DFT results

Formula & Space group & Case & experimental value & Theory & ΔEf [eV/atom] \\
\hline
LiB4AsS3 & Pm & no spin & - & DFT (r2SCAN) & -0.36 \\
Na2Pd3O4 & Immm & - & - & hybrid DFT (HSE06) & -0.91 \\
CeThN3 & No. 12 & - & - & DFT (r2SCAN) & -1.54 \\
SrSO4 & Cmcm & - & SrSO4 (Pnma): formation enthalpy = -1444.7 kJ/mol (298 K) & DFT (r2SCAN) & -2.42 \\
Zr4CuP5 & No. 164 & - & - & DFT (r2SCAN) & -1.22 \\
SnF4 & C2/c & - & SnF4 (I4/mmm): formation enthalpy = -1171 kJ/mol & DFT-PBE & -2.32 \\
orthorhombic strontium tin oxide & No. 62 & - & - & r2SCAN+rVV10 & -2.57 \\
FeMo2O4 & No. 141 & - & - & r2SCAN+U & -1.80 \\
orthorhombic ZnGeN2 & Pna21 & - & - & r2SCANh & -0.35 \\
KLiMnTe2 & I-4m2 & - & - & r2SCAN+rVV10 & -1.03 \\
Li3V2Si2O10 & No. 8 & - & - & r2SCAN+U & -2.67 \\
Rb2PdClF3 & No. 1 & - & - & DFT (r2SCAN) & -2.15 \\
lithium hexafluoroaurate & No. 148 & - & - & r2SCAN+rVV10 & -1.66 \\
BaSbCl & No. 11 & without spin polarization & - & HSEsol & -1.85 \\
WReB4 & No. 187 & - & - & DFT (r2SCAN) & -0.40 \\
Mn2TiTaO6 & R3 & - & - & DFT (r2SCAN) & -2.67 \\